1. ordered HgTe0.5Se0.5 [P3m1, #156], 2/2 SL: PET-OMAD-S+D3(BJ) (machine-learned potential) cell volume per atom 30.5 Å^3/atom
2. ordered SnSe0.5S0.5 [Pmc21, #26]: rev-vdW-DF2 CBM effective mass 0.19 m0
3. CdB [P63/mmc]: DFT (PBE) (remark: doubtful: it includes the strain energy of another functional's geometry) heat of formation 0.54 eV per atom
4. ordered W0.5Mo0.5S2 [P-6m2, #187]: GFN1-xTB (tight binding) (remark: doubtful: it relaxed to a cell whose proportions differ from the given one's by over 8%) cell volume per atom 17.3 Å^3/atom
5. Li2HfTa [Pmm2]: MS2 average DOS within approximately ±0.4 eV of the Fermi level 0.653 states/eV per atom
6. AuSnAl6 [P4/mmm, #123], 1/1 SL: DFT (PBEsol) (remark: doubtful: the k-mesh, or the interpolation on it, may be too coarse) average DOS within approximately ±0.4 eV of the Fermi level 0.435 states/eV per atom
7. Ni3Mo [Pmmn, #59]: PET-OMat-S (machine-learned potential) cell volume per atom 11.8 Å^3/atom [experiment: volume = 11.90 Å³/atom (diffraction)]
8. ordered GeS0.5Te0.25Se0.25 [Pm, #6], 1/1 SL: r2SCAN meta-GGA (remark: doubtful: it includes the strain energy of another functional's geometry) heat of formation -0.14 eV per atom